strontium lead hafnium oxide SrPbHf2O6 in P4/mmm, #123 by SCAN -> formation energy per atom -3.26 eV per atom
Sn4Ge2Se3Te3 in P2/m, #10, at 4 gigapascals by PET-MAD-S 1.6 (machine-learned potential) -> volume per atom 26.2 Å³/atom
In2SeS in P-6m2, #187 by SevenNet-l3i5+D3(BJ) (machine-learned potential) -> volume per atom 28.1 Å³/atom
Ti-Al-Cu compound Ti2AlCu in P4/mmm, #123 by PBEsol -> density 5.254 g/cm^3, nearest-neighbor distance averaged over all atoms 2.699 Å, lattice parameter along the a axis 2.791 Å, c 7.558 Å, ⟨d⟩ from the Al site to its 8 NNs 2.794 Å
tungsten titanium niobium oxide WTiNb2O8 in Pm, #6, +1% uniaxial deformation along [001] by PBEsol -> density of states within about 0.4 eV of the Fermi energy 0.469 states/eV per atom, E(ε) − E(0) 0.475 meV/atom, applied uniaxial stress (σ > 0 for tension) 1.479 GPa
TiSSe in P3m1 by PBE+D3(BJ) -> density of states within about 0.2 eV of the Fermi energy 0.252 states/eV per atom, average v_F 3.671 10⁵ m/s
SnPbGe2 in Pmm2 by PBEsol -> density of states within about 0.2 eV of the Fermi energy 0.194 states/eV per atom, average v_F 5.393 10⁵ m/s
27R-carborundum, +3.6% uniaxial deformation along [1-100] by PBEsol -> lattice parameter along the a axis 3.156 Å, c 67.77 Å, density 3.142 g/cm^3, nearest-neighbor distance averaged over all atoms 1.893 Å, shortest center-to-vertex distance in the Si coordination polyhedron 1.891 Å, longest Si bond length in the first coordination shell 1.926 Å; vs observed: unstrained SiC (27R, R3m): a = 3.08, c = 68 Å, density = 3.21 g/cm³
Co-Ni-Cu compound Co2NiCu in I4/mmm, #139 by PBE -> net magnetization 0.97 Bohr magnetons per atom
triiron aluminide in Fm-3m, #225 by PBE -> density of states within about 0.2 eV of the Fermi energy 0.886 states/eV per atom, average v_F 2.541 10⁵ m/s, spin polarisation near the Fermi level -48.28 %, maximum local spin moment 2.403 μB; vs observed: ordered moment = 1.46 μB (D03, for Fe, Fe1 site)
shandite (Pb2Ni3S2), biaxially strained by +3% in the (0001) plane by SCAN -> calculated electronic band gap 0.00 eV
Cs2BrI in P4/mmm, #123 by RPBE -> conduction-band effective mass 0.35 m₀
lithium tin tungsten oxide Li2SnWO6 in P4/m, #83 by PET-OMAD-S (machine-learned potential) -> incompressibility 144 GPa
Ta-Nb-Al compound TaNbAl6 in Cmmm, #65, biaxially strained by -2.25% in the (010) plane by PBE -> calculated electronic band gap 0.00 eV
strontium calcium zirconium oxide SrCaZr2O6 in Imm2, #44 by rigid-ion Morse (force field) (remark: without LO-TO splitting) -> highest Γ-point phonon frequency 928 cm^-1
BiTl6SbO6 in Cm, #8 by PBE -> ⟨d⟩ from the Bi site to its 3 NNs 2.109 Å
Li4AuCuSb2 in R3m, +1% biaxial strain in the (0001) plane by PBE0 -> calculated minimum direct band gap 1.133 eV
germanium(II) fluoride in P2_12_12_1, #19 by HSE06@PBE -> calculated minimum direct band gap 5.526 eV
fluorite-type strontium dichloride in Fm-3m, #225, +1.5% shear deformation between [110] and [001] by HSE06@PBE -> calculated minimum direct band gap 6.808 eV; vs observed: unstrained SrCl2 (Fm-3m): band gap = 7.5 eV (Cl K and L2)
manganese monotelluride in P6_3/mmc, #194, biaxially strained by +1% in the (0001) plane by PBEsol -> volume per atom 21.4 Å³/atom; vs observed: unstrained MnTe (Fm-3m): volume = 26.73 Å³/atom (diffraction)
Hf3SnO8 in P-4m2, at 12 GPa by mBJ -> calculated minimum direct band gap 4.492 eV
InGaZnO4 in R3m, +1% uniaxial strain along [11-20], other dimensions held by PBE+D3(BJ) -> conduction-band effective mass 0.17 m₀; vs observed: unstrained InGaZnO4 (amorphous): electron mass = 0.34 m_e
Mn-Fe-Co compound MnFeCo6 in P4/mmm, #123 by MEAM (force field) -> VRH shear modulus G 77.48 GPa, polycrystalline Young's modulus (Hill) 205.9 GPa, stiffness matrix element C11 267.4 GPa, stiffness matrix element C12 170.4 GPa, stiffness matrix element C13 164.8 GPa, stiffness matrix element C33 266.6 GPa
Ge2Si3 in R3m, +1% biaxial strain in the (0001) plane by Tersoff (force field) -> volume per atom 21.3 Å³/atom
platinum cobalt silicide PtCoSi4 in R-3m, #166 by LDA -> volume per atom 14.0 Å³/atom
cadmium zinc sulfide CdZnS2 in R3m, #160 by PBE -> lattice parameter along the a axis 4.004 Å, c 19.82 Å, density 4.380 g/cm^3, nearest-neighbor distance averaged over all atoms 2.407 Å, shortest center-to-vertex distance in the S coordination polyhedron 2.346 Å, longest S bond length in the first coordination shell 2.549 Å
gallium monoarsenide, -0.8% uniaxial deformation along [110] by GFN1-xTB (tight binding) -> E(ε) − E(0) 0.385 meV/atom, applied uniaxial stress (σ > 0 for tension) -0.639 GPa
lithium aluminum disulfide in P3m1, #156, biaxially strained by +3% in the (0001) plane by HSE06 -> calculated minimum direct band gap 2.412 eV
SnGe2Si2 in R3m, #160, at 1 gigapascals by r2SCANh -> calculated minimum direct band gap 0.550 eV
Pb6S5Te in P3m1, #156 by MACE-MPA-0 (machine-learned potential) (remark: without LO-TO splitting) -> highest Γ-point phonon frequency 244 cm^-1
Ni-Cu-Al compound NiCuAl in P3m1, #156 by WC -> formation energy per atom -0.22 eV per atom
NbPC in R-3m, #166, lattice parameters set to CrPC values by rev-vdW-DF2 -> calculated electronic band gap 0.00 eV